Computed values

At the evGW0@r²SCAN level, MgCu2GeSe4 (I-42m) (-1.5% uniaxial strain along [001]) shows a calculated direct band gap of 0.972 eV.

According to B3LYP, Ag₂HgSSiTe₃ (Cm) has a calculated direct band gap of 1.293 eV.

At the Hartree-Fock level, AgO (I41/a) shows a calculated direct band gap of 8.639 eV.

At the hybrid DFT (HSE06) level, Cd₃S₄Se₂Zn₃ (P3m1) shows a calculated direct band gap of 2.219 eV and a directional harmonic mean hole mass ⟨1/mh*⟩⁻¹ of 0.428 m_e.

According to hybrid DFT (HSE06), Al₂As₅Ga₂In (I4̄m2) ([110] axis strained uniaxially by -3%) has a calculated direct band gap of 1.378 eV, a strain energy per atom of 5.017 meV per atom and an applied uniaxial stress (σ > 0 for tension) of -2.158 GPa.

At the vdW-DF3-opt1 level, dolomite CaMgC2O6 (R-3) (+0.5% uniaxial strain along [0001]) shows a calculated direct band gap of 5.489 eV.

At the DFT (PBEsol) level, CdNaSb (P4/nmm) (cell parameters taken from NaMgSb) (remark: doubtful: the gap is so narrow that the bands may be crossed or inverted) shows a calculated direct band gap of 0.113 eV.

According to DD-r²SCANH, MgSSe₄Zn₄ (I4̄m2) ([001] axis strained uniaxially by -2%) has a calculated direct band gap of 3.195 eV.

Experiment gives MgZn2O3 (alloy, P63mc) a band gap of 3.99 eV (film, optical transmission). According to HSE12s, MgZn2O3 (I-4m2) (-2.25% biaxial strain in the (110) plane, other dimensions held) has a calculated direct band gap of 3.707 eV.

According to hybrid DFT (HSE06), BaP₃ (C2/m) ((100) biaxial strain, ε = +1%) has a calculated direct band gap of 1.332 eV.

Experimentally, unstrained SiO2 (P42/mnm) has an optical gap of 8.75 eV (single crystal, 290 K, optical absorption threshold). According to DFT-LDA, α-cristobalite SiO2 (P41212) (+1% biaxial strain in the (001) plane, other dimensions held) has a calculated direct band gap of 5.387 eV.

According to hybrid DFT (HSE06), Si₂Sn (I4̄m2) ((001) biaxial strain, ε = -1%) has a calculated direct band gap of 0.884 eV.

At the rev-vdW-DF2 level, InGa4As4P (Imm2) shows a calculated direct band gap of 0.196 eV.

At the hybrid DFT (HSE06) level, Lu₂O₂Te (P3̄m1) ((101̄0) biaxial strain, ε = -1%) shows a calculated direct band gap of 1.163 eV, a strain energy per atom of 2.463 meV per atom and a half-trace of the in-plane stress tensor (compression negative) of -2.226 GPa.

At the revM11 level, CaHfNa₂Te₄ (P2/m) (at 2 GPa) shows a calculated direct band gap of 5.153 eV.

At the M06-SX level, chalcopyrite N₂SnZn ((001) biaxial strain, ε = -1%) shows a calculated direct band gap of 1.605 eV, a strain energy per atom of 1.882 meV per atom and a half-trace of the in-plane stress tensor (compression negative) of -1.735 GPa.

According to HSE06+D3(BJ), S₂Se₄SnZr₂ (P3m1) has a calculated direct band gap of 1.651 eV.

According to HSE03, Al₂BInN₄ (P4̄2m) ((001) biaxial strain, ε = +3%) has a calculated direct band gap of 2.731 eV.

At the TASK level, MgTl2SiSe4 (I-42m) (+2% biaxial strain in the (001) plane, other dimensions held) shows a calculated direct band gap of 1.882 eV.

At the GW (G0W0@r²SCAN) level, GeO₈SnTi₂ (Cmmm) (cell parameters taken from Hf₂SnGeO₈) shows a calculated direct band gap of 2.684 eV.

At the hybrid DFT (HSE06) level, Br₂Pb₂Se (R3̄m) shows a calculated direct band gap of 2.083 eV.

At the hybrid DFT (HSE06) level, AsKO₅Zr (C2/c) shows a calculated direct band gap of 4.999 eV.

At the evGW0@r²SCAN level, Cl₆Rb₂Zr (P3̄m1) shows a calculated direct band gap of 6.734 eV.

At the AM05 level, Cd4S2SeTe (I-42m) shows a calculated direct band gap of 0.590 eV.

When unstrained ScVO4 (I41/amd) is measured, the optical gap is 3.49 eV (77 K, lowest band of the luminescence excitation spectrum). At the GW (G0W0@r²SCAN) level, scheelite-type ScVO4 (I41/a) (+0.75% biaxial strain in the (001) plane) shows a calculated direct band gap of 4.057 eV.

At the hybrid DFT (HSE06) level, MgSnHg2S4 (Cm) (remark: doubtful) shows a calculated direct band gap of 1.294 eV.

According to GW (G0W0@r²SCAN), AgCuS₆Sc₂Sn₂ (Cm) ([100] axis strained uniaxially by -1%) has a calculated direct band gap of 2.232 eV.

At the rSCAN level, ordered AlP₀.₆As₀.₄ (R3m) ((0001) biaxial strain, ε = +1.2%) shows a calculated direct band gap of 2.643 eV.

According to GAM, RbNbCl6 (R-3) (at 8 GPa) has a calculated direct band gap of 2.201 eV.

At the hybrid DFT (HSE06) level, CuIn3Sb2Te2 (P-4m2) shows a calculated direct band gap of 0.498 eV.

According to PBE0+SOC, Cd4HgSe2Te3 (R3m) has a calculated direct band gap of 1.004 eV.

Experiment gives unstrained BaO (NaCl type, Fm-3m) a smallest direct gap of 3.98 eV (single crystal, 2 K, direct gap at X point). At the DD-r²SCANH level, NaCl-type BaO ((110) in-plane biaxial strain of +1%, no out-of-plane cell relaxation) shows a calculated direct band gap of 4.218 eV.